Simulation summary

At the derived from HSE06, and from the study of self-trapping (r2SCAN, with the carrier's self-interaction removed), with any spin-orbit correction level, RbNaLiTlF6 (P21) shows a computed energy gap, corrected for any spin-orbit coupling, minus the depth of the self-trapped electron state below the CBM of 2.26 eV.
According to r2SCAN+U, Li2Zn11Ni9Mn2O24 (P-3m1) has an E_form of -1.53 eV per atom.
At the r²SCAN level, TlAgSi2O6 (C2/c) shows a computed bandgap of 1.18 eV.
According to r²SCAN, purple plague (AuAl2) (Fm-3m) (no spin) has a volume of 18.1 Å3/atom. When AuAl2 (Fm-3m) is measured, the volume is 18.00 Å³/atom (diffraction).
At the r²SCAN level, Ca2Mg9Rh4 (I4/mmm) shows a magnetic moment of 0.00 Bohr magnetons per atom.
At the PBE0 level, Ca16PbSi7O32 (Pm) shows an E_form of -3.04 eV per atom.
According to r2SCAN+rVV10, Cs2TcO3F3 (P63mc) has a volume of 18.5 Å3/atom.
According to HSE, B9C2N9 (Pm) has a computed smallest valence-to-conduction band separation at the same k-point of 0.61 eV.